Computed values

* matlockite-type PbBrF: r²SCAN+rVV10 ρ 7.74 g/cm³, energy relative to competing phases -44 meV per atom, E_coh per atom 3.71 eV per atom
* Nb₂LiN₃ [Immm]: r2SCAN magnetization M 0.00 μB per atom
* CsLa2Te3 [R3m]: BEEF-vdW magnetization M 0.00 μB per atom
* BeSi₂As₂ [I4₁/amd]: r2SCAN ρ 3.72 g/cm³, energy relative to competing phases 20 meV per atom, E_coh per atom 3.99 eV per atom
* K3RhCl6 [R-3], temperature: 300: Boltzmann equation in PET-MAD, on a structure that the potential relaxed and DFT didn't off-diagonal fraction κOD/κL at 300 K (phonon Boltzmann transport, MLFF) 41 %, 4ph share of the total scattering rate of heat-carrying phonons at 300 K (phonon BTE with an ML potential) 18 %, MFP below which phonons contribute 50% of κ_lat at 300 K (ML potential, BTE) 8.1 nm
* HfSI [P42/mmc]: r²SCAN+rVV10, for the best-conducting or the mean polarisation ħω_p of the lowest plasmon (most conductive polarisation or polarisation average) 19.84 eV
* CuZr₆Te₂ [P6̄2m]: r2SCAN E_form -0.59 eV per atom
* Zn₄La [I4/mmm]: r2SCAN E_form -0.37 eV per atom [experimental value: Zn4La (Cmcm): formation enthalpy -162 kJ/mol (give or take 0.031, at 298 K, by solution calorimetry in tin)]